## AgBO₄Zn₂ in I4̄2m, No. 121
r2SCANh results
enthalpy of formation: -1.7 eV/atom

## GeO₅Y₂ in C2/c, No. 15
DFT (r2SCAN) results
modulus of elasticity in shear: 53 GPa
Young's modulus: 131 GPa

## InNiY in P6̄2m, No. 189
DFT (r2SCAN) results
compression modulus: 93 GPa

## Ag₄Mo₅O₁₇ in P1̄, No. 2
hybrid DFT (HSE06) results
volume per atom: 15 Å³ per atom

## CaO₃Zr in R3c, No. 161
DFT (r2SCAN) results
enthalpy of formation: -3.6 eV/atom
measured: CaO3Zr (perovskite, Pnma): formation enthalpy -1766.9 kJ/mol (298.15 K)

## Ga₃Pd₂ in P3̄m1, No. 164, ISPIN = 1
DFT (r2SCAN) results
modulus of elasticity in shear: 44 GPa
Young's modulus: 118 GPa

## Pd
DFT (r2SCAN) results
1/α at 30.4 nm (TDDFT): 8.7 nm
1/α at 58.4 nm (TDDFT): 4.5 nm
R(30.4 nm) from TDDFT: 2.75 %
R(58.4 nm) from TDDFT: 19.0 %

## chalcopyrite-type P₂SiZn
perturbation theory (r2SCAN) results
high-frequency dielectric constant ε_∞ used in the AMSET calculation: 9.5

## La₂Te in I4/mmm, No. 139, wavelength: 633, thickness: 10
PBEsol, for the best-conducting or the mean polarisation results
remark: above a zero of ε1 at 2.70 eV that is too damped to count
lowest plasmon energy for the electric field along the most conductive direction or averaged over directions: 11.45 eV

## KSmS2 in R-3m
the Bethe-Salpeter equation for an X-ray absorption spectrum (on r2SCAN's bands) results
σ_abs at the first S K-edge XAS peak (BSE): 0.22 Mb

## O₁₀P₃V₂ in P2₁/m, No. 11
r2SCANh results
net magnetic moment μ: 0.0 μB per atom

## MgS in F-43m
a calculation of effective masses (r2SCAN on HSE06's structure, without spin-orbit coupling) results
abs(E_c↑ − E_c↓): 0.00 eV
energy separation to the next conduction band at the CBM: 4.44 eV
minimum VB1–VB2 splitting over states near the VBM: 0.00 eV
hole effective mass in the lightest direction: 1.58 m0
maximum eigenvalue of the hole effective-mass tensor: 1.58 m0
magnitude of the exchange splitting of the valence band edge: 0.00 eV

## AlFe₃Nb₂ in P6₃/mmc, No. 194, (0001) face
DFT (r2SCAN) results
specific surface energy: 2.5 J/m^2

## CO₂Zr₆ in P3̄1m, No. 162
isotropic Eliashberg theory in r2SCAN results
superconducting critical temperature T_c (isotropic Migdal–Eliashberg, r2SCAN, with any spin–orbit coupling correction): 12.1 K

## BS₄Y₅ in C2/m, No. 12, (101) face
DFT (r2SCAN) results
vacuum work function: 2.5 eV

## ScMn4Al8 in I4/mmm, (101) surface
DFT (r2SCAN) results
specific surface energy: 1.7 J/m^2

## HgO₄Sc₂ in C2/m, No. 12, (001) face
DFT (r2SCAN) results
E_vac − E_VBM: 6.7 eV

## O₃ScSm in Pnma, No. 62
PBE0, of the electrons alone, at long wavelengths results
refractive index: 2.042
birefringence: 0.050
measured: O3ScSm (Pnma): refractive index 2.07 (film, ellipsometry at 400 nm)

## double perovskite La₂O₆RhZn
DFT (r2SCAN) results
volume per atom: 12 Å³ per atom
measured: volume 12.50 Å³/atom (diffraction)

## InO₃Si in P3̄1m, No. 162
DFT (r2SCAN) results
lattice thermal conductivity κ_a at 300 K from r2SCAN BTE calculations: 21.09 W m-1 K-1
lattice thermal cond. κ_latt ∥ b (T = 300 K, r2SCAN, Boltzmann eq.): 21.09 W m-1 K-1
c-axis κ_lat at 300 K from first-principles Boltzmann transport (r²SCAN): 23.09 W m-1 K-1
mean free path above which phonons carry half of the heat at 300 K (Boltzmann transport, r²SCAN): 296.5 nm
isotopically pure average lattice thermal conductivity at 300 K (r2SCAN, BTE): 21.82 W m-1 K-1
r2SCAN BTE 4ph share of heat-carrying phonon scattering at T = 300 K: 7.0 %

## BeO₂Zn in Pna2₁, No. 33
r2SCAN+rVV10 results
theoretical electronic band gap: 3.5 eV

## CaMg2As2 in P-3m1
r2SCAN+rVV10 results
lattice thermal conductivity κ_a at 300 K from r2SCAN BTE calculations: 7.74 W m-1 K-1
lattice thermal cond. κ_latt ∥ b (T = 300 K, r2SCAN, Boltzmann eq.): 7.74 W m-1 K-1
c-axis κ_lat at 300 K from first-principles Boltzmann transport (r²SCAN): 6.42 W m-1 K-1
mean free path above which phonons carry half of the heat at 300 K (Boltzmann transport, r²SCAN): 28.9 nm
isotopically pure average lattice thermal conductivity at 300 K (r2SCAN, BTE): 7.40 W m-1 K-1
r2SCAN BTE 4ph share of heat-carrying phonon scattering at T = 300 K: 6.4 %

## BiGe₂Sr₅ in I4/mcm, No. 140
DFT (r2SCAN) results
luminous transmittance in daylight (10 nm film): 26 %
plasmonic FOM (−Re ε/Im ε) at 633 nm: 0.00
optical reflectance for 633 nm light: 40 %
polarization-dependent reflectance difference (633 nm): 2 points
avg. imaginary dielectric constant from band-to-band transitions (800–2500 nm): 5.7
volume-normalized absorption cross-section of a small spherical particle in water, averaged over λ = 700–1350 nm: 3.13 μm² per μm³

## Cs₂Te₃ in Cmc2₁, No. 36
phonons at Γ and the response to a field (r2SCAN+rVV10) results
ε_static as supplied to AMSET: 10.4
effective polar optical phonon energy ħω_po: 12 meV